Simulation summary

Calculations on Au3AgLi4S4 (C2/m) with WC (remark: doubtful: it includes the strain energy of another functional's geometry) yield an energy of formation of -0.69 eV/atom.
With PBEsol, we obtain for Zn3TeS2 (I212121) (+3% biaxial strain in the (001) plane) (remark: without LO-TO splitting) a top optical phonon of 304 cm-1.
With r²SCAN, we obtain for AlB5N6 (P3m1) (at 2.5 GPa) a theoretical smallest direct gap of 5.400 eV.
With PBEsol, we obtain for hexagonal HfB2 (+2% uniaxial strain parallel to [1-100]) (remark: without LO-TO splitting) a top optical phonon of 807 cm-1.
Calculations on Al9NbTi2 (P-3m1) with LDA yield an energy of formation of -0.36 eV/atom.
With vdW-DF-C09, we obtain for Tl2TeCl2Br4 (I4/m) an energy of formation of -1.01 eV/atom.
With r2SCAN+SOC, we obtain for AuAg2Pd9 (P-3m1) an energy of formation of -0.05 eV/atom.
Calculations on Al4GaPSb4 (R3m) with r2SCAN+SOC yield a mean electron mass of 0.14 m_e.
With optB86b-vdW+SOC, we obtain for MoSr2H2 (Fmmm) a density of states within about 0.4 eV of the Fermi level of 0.733 states/eV per atom, a largest spin moment on one atom of 3.213 μB and a largest orbital moment on one atom, in size of 0.010 μB.
With rSCAN, we obtain for ZnZr3Hf2 (P4/mmm) a density of states within about 0.2 eV of the Fermi level of 1.187 states/eV per atom.
With AFQMC, we obtain for AlSb (F-43m) a cohesive energy of 3.486 eV/atom. Experimentally, it has a cohesive energy of 160 kcal/mol.
Calculations on Rh6Zr2B (Fm-3m) with r²SCAN yield a phonon-limited resistivity at 300 K of 15.5 μΩ cm.
Calculations on In4Al2P3Sb3 (P3m1) (-0.8% uniaxial strain along [11-20]) with PBEsol yield an energy relative to the unstrained cell of 0.290 meV/atom and a uniaxial stress, positive in tension of -0.512 GPa.
With HSE06, we obtain for full-Heusler AlFeCo2 (biaxially strained by -2% in the (001) plane) a lowest optical phonon at the zone centre (negative if imaginary) of 239.9 cm⁻¹.
Calculations on PtNaCsH2 (R3m) with PBEsol yield a mean electronic relative permittivity of 3.779 and a long-wavelength refractive index (mean over directions) of 1.944.
Calculations on Pb3O4 (Pbam) (+3% uniaxial strain parallel to [010]) with PBEsol yield a volume of 16.9 Å³/atom. In experiments on unstrained Pb3O4 (P42/mbc), the volume is 18.20 Å³/atom (293 K, diffraction).
With PET-OMAD-S (machine-learned potential), we obtain for VBaPO6 (P312) a lowest optical phonon at the zone centre (negative if imaginary) of 45.00 cm⁻¹.
With PBEsol+DMFT, we obtain for NbTiSr2O6 (I4/m) (+2% uniaxial strain parallel to [110]) a largest lasting moment of a d shell in the paramagnet of 0.152 μB, a largest instantaneous moment of a d shell of 1.433 μB and a mass enhancement of the quasiparticles of 1.233.
Calculations on Fe2Ga2Ge (P-3m1) with PBEsol (remark: not the ground state) yield a net moment of 0.52 μB/atom.
With GAM, we obtain for PtCo4 (Immm) a density of states within about 0.2 eV of the Fermi level of 1.144 states/eV per atom, a spin polarisation near the Fermi level of -75.49 % and a largest spin moment on one atom of 1.955 μB.
With MEAM (force field), we obtain for L12 Co3Ti (Pm-3m) (biaxially strained by -1.2% in the (111) plane) a lowest optical phonon at the zone centre (negative if imaginary) of 175.1 cm⁻¹.
Calculations on AlB2-type YB2 with MS2 yield a density of states within about 0.4 eV of the Fermi level of 0.312 states/eV per atom.
With PET-OMat-S (machine-learned potential), we obtain for SrRuZn (P-6m2) an energy of formation of 0.22 eV/atom.
With B3LYP+SOC, we obtain for MoW2S5Te (Cm) a theoretical band gap of 1.87 eV.
Calculations on GaAlPt2Ge2 (P-4m2) with r2SCAN+SOC yield a theoretical band gap of 0.00 eV.
Calculations on AgYOSe (R-3m) with PBEsol yield a hole mass (harmonic mean over directions) of 0.914 m_e, a shear modulus (Hill average) of 41.49 GPa, a Young's modulus (Hill average) of 109.3 GPa, an elastic constant C11 of 142.1 GPa and an elastic constant C12 of 78.19 GPa.
Calculations on Mo3Ta2Ti (Cmm2) with WC yield a density of states within about 0.2 eV of the Fermi level of 1.023 states/eV per atom.
With r²SCAN, we obtain for Ca2BaNa3P2Sb (Amm2) an energy of formation of -0.94 eV/atom.
With r²SCAN, we obtain for Ta2La4Na2S11O (P1) (P = 4.5 GPa) a lowest optical phonon at the zone centre (negative if imaginary) of 45.84 cm⁻¹, a mean electronic relative permittivity of 7.376 and a long-wavelength refractive index (mean over directions) of 2.716.
With PBEsol, we obtain for tetragonal CuSrO2 (biaxially strained by +1.6% in the (001) plane, cell otherwise fixed) a density of states within about 0.2 eV of the Fermi level of 0.189 states/eV per atom, a mean Fermi velocity of 6.500 10⁵ m/s, an energy relative to the unstrained cell of 7.383 meV/atom and a mean in-plane stress, positive in tension of 5.780 GPa.
With r²SCAN, we obtain for Nb4Se3S (P-6m2) (P = 5 GPa) a change in volume of -3.074 %.
Calculations on BiSO (I4/mmm) with PBEsol yield a shear modulus (Hill average) of 21.27 GPa, a Young's modulus (Hill average) of 58.63 GPa, an elastic constant C11 of 146.9 GPa, an elastic constant C12 of 86.82 GPa and an elastic constant C13 of 39.68 GPa.